Calculated properties

With non-SCC DFTB (tight binding), we obtain for coesite (silicon dioxide) (space group C2/c, monoclinic) (biaxially strained by +1.6% in the (010) plane, cell otherwise fixed) a strain-induced change in total energy of 5.355 meV per atom and a mean in-plane stress (negative in compression) of 4.846 GPa.
Calculations on scandium aluminate (space group P21/m, monoclinic) with DFT-r2SCAN yield a Debye temperature ΘD from the average sound velocity of 701.1 K.
With DFT-HSE06, we obtain for scheelite-type BaWO4 (space group I41/a) (+2% biaxial strain in the (100) plane) a theoretical direct band gap of 6.354 eV, a strain-induced change in total energy of 2.963 meV per atom and a mean in-plane stress (negative in compression) of 1.507 GPa.
With MACE-MPA-0 (machine-learned potential), we obtain for TiIrCuIn (space group F-43m, cubic) (-1.6% isotropic strain within the (111) plane) a strain-induced change in total energy of 6.053 meV per atom and a mean in-plane stress (negative in compression) of -3.744 GPa.
Calculations on Hf2Ni4ZnGa (space group P-3m1) (-0.8% uniaxial strain along [1-100]) with DFT-PBEsol yield a spectral reflectance at 589 nm of 47.79 %, an index of refraction n for 589 nm light of 2.704, an imaginary refractive index (589 nm) of 2.645, an index of refraction n for 193 nm light of 1.369 and an imaginary refractive index (193 nm) of 2.264.
With DFT (LDA), we obtain for HfZr2TiTe8 (space group P2/m) (at 8 GPa) a mean density of states in a window of roughly ±0.4 eV centred on EF of 0.393 states/eV per atom.
With DFT-HSE06, we obtain for ZnRhSi2 (space group P4/nmm, tetragonal) a volume per atom of 14 Å3/atom.
Calculations on VCo3 (space group Pm-3m, cubic) (biaxially strained by +2.4% in the (001) plane, cell otherwise fixed) with PET-OMat-S (machine-learned potential) yield a strain-induced change in total energy of 16.66 meV per atom and a mean in-plane stress (negative in compression) of 9.452 GPa.
With PET-MAD-S 1.6 (machine-learned potential), we obtain for RhCu7 (space group Fm-3m, cubic) (-1% isotropic strain within the (001) plane) a strain-induced change in total energy of 1.237 meV per atom and a mean in-plane stress (negative in compression) of -1.755 GPa.
Calculations on ordered Ta1.5Nb0.5O3 (space group P-1, triclinic) (-2.4% [100] uniaxial strain) with DFT-PBEsol (remark: doubtful) yield a conduction-band effective mass of 1.51 m_0.
With DFT (LDA), we obtain for MgTi2O4 spinel (space group Fd-3m, cubic) a magnetization M of 0.0 μ_B/atom.
With PET-OMat-S (machine-learned potential), we obtain for Mg2Co2Ga3 (space group C2/m) (-2% biaxial strain in the (001) plane) a strain-induced change in total energy of 4.881 meV per atom and a mean in-plane stress (negative in compression) of -2.569 GPa.
Experimentally, Al2Ge2O7 (C2/c) at ambient pressure has a volume of 11.39 Å³/atom (diffraction). With DFT-r2SCAN, we obtain for Al2Ge2O7 (space group C2/m) (at 9 GPa) a volume per atom of 10 Å3/atom.
Calculations on Mg2PtPd3 (space group Cmmm, orthorhombic) (+2.25% isotropic strain within the (001) plane) with mBEEF yield a mean density of states in a window of roughly ±0.2 eV centred on EF of 0.416 states/eV per atom.
With DFT-HSE06, we obtain for Ta3W2 (space group I4/mmm, tetragonal) a theoretical bandgap of 0.0 eV.
Experiment gives UAs (Fm-3m) a formation enthalpy of -234.3 kJ/mol (298 K). Calculations on UAs (space group P63/mmc) (started as wurtzite) with DFT-HSE06 yield a ΔHf of -1.2 eV atom⁻¹.
With DFT-HSE06, we obtain for CaCuAsF (space group P4/nmm) (+1% uniaxial strain along [100]) a theoretical bandgap of 0.0 eV.
Calculations on V3Fe (space group Pm-3n, cubic) with r2SCAN+rVV10 yield a volume per atom of 12 Å3/atom.
With DFT-r2SCAN, we obtain for Ba2AgAuIn (space group Imm2, orthorhombic) a volume per atom of 31 Å3/atom.
With DFT-HSE06, we obtain for Pb4SSe2Te (space group R3m, rhombohedral) a volume per atom of 30 Å3/atom.
With DFT-PBEsol, we obtain for strontium pyrotantalate (space group Cmcm, orthorhombic) (remark: doubtful) a hole effective mass mh* harmonically averaged over directions of 1.763 m_0.
With MACE-MPA-0 (machine-learned potential), we obtain for Pb3CdS2Se2 (space group R-3m, rhombohedral) a volume per atom of 27 Å3/atom.
With r2SCAN+D4, we obtain for C6H8O4 (space group P1, triclinic) (under 4 GPa) a theoretical bandgap of 3.3 eV.
Calculations on LaCo (space group P63/mmc, hexagonal) (+1% isotropic strain within the (0001) plane) with DFT (LDA) yield a mean density of states in a window of roughly ±0.2 eV centred on EF of 0.732 states/eV per atom, a mean Fermi speed of 3.446 10⁵ m/s, a spin polarisation near the Fermi level of 3.19 %, a maximum atom-resolved spin moment of 0.617 Bohr magnetons, a strain-induced change in total energy of -12.72 meV per atom and a mean in-plane stress (negative in compression) of 1.272 GPa.